Calculated properties

* Co2Pt5IrSi8 (Cm): DFT (PBEsol) electronic DOS in a window of about ±0.4 eV centered on the Fermi energy 0.224 states/eV per atom
* Zr4CN3 (Cmmm), -2% uniaxial strain along [001]: PET-OMAD-S (machine-learned potential) strain energy 5.133 meV atom⁻¹, uniaxial tensile stress (negative in compression) -6.831 GPa
* TaNi2 (I4/mmm): DFT (PBE) volume per atom 13.3 Å3/atom [expt.: volume = 13.11 Å³/atom (diffraction)]
* LiTl2NiF6 (Fm-3m): r2SCAN meta-GGA maximum local spin moment 1.880 μ_B
* ordered Sn0.5Ge0.5 (P3m1): DFT (PBEsol) volume per atom 29.0 Å3/atom
* ordered Cd0.4Hg0.6Se0.4Te0.6 (Imm2): Stillinger-Weber (force field) volume per atom 31.4 Å3/atom
* Sn4Si4C5Ge3 (P3m1), at 6 GPa: rev-vdW-DF2 electronic DOS in a window of about ±0.4 eV centered on the Fermi energy 0.166 states/eV per atom
* CoTiNiAl (Pmmm), on the lattice of CoPtNiAl: r2SCAN meta-GGA electronic DOS in a window of about ±0.2 eV centered on the Fermi energy 0.810 states/eV per atom, average band velocity magnitude at EF 3.215 10⁵ m/s, maximum local spin moment 0.001 μ_B
* ZrPtS4 (P2/m): DFT-LDA (remark: doubtful: it includes the strain energy of another functional's geometry) ΔHf -1.01 eV atom⁻¹
* MoVP2Br2 (P-6m2), on the lattice of MoVP2Cl2: LDA+U electronic DOS in a window of about ±0.2 eV centered on the Fermi energy 0.891 states/eV per atom
* Sr2YNi3O8 (P4/mmm): PBE+U maximum local spin moment 1.570 μ_B
* GeF2 (germanium difluoride) (Pnma), +3% uniaxial strain along [010], other dimensions held: vdW-DF conduction-band effective mass 1.08 m_0
* HfVN2 (P4/mmm): WC (remark: doubtful) spin polarization near the Fermi level 36.19 %, maximum local spin moment 0.798 μ_B
* Hf2V (P-3m1), at 1 GPa: DFT (PBE) volume per atom 19.7 Å3/atom
* 2H-copper gallium oxide (P63/mmc): revPBE (remark: without LO-TO splitting) highest optical phonon frequency at Γ 704 1/cm [expt.: CuGaO2 (rhombohedral delafossite, R-3m): highest zone-centre phonon = 729 cm⁻¹ (Raman spectroscopy)]
* Ti3C2F (P-4m2): PET-OMat-S (machine-learned potential) elastic tensor component C44 27.17 GPa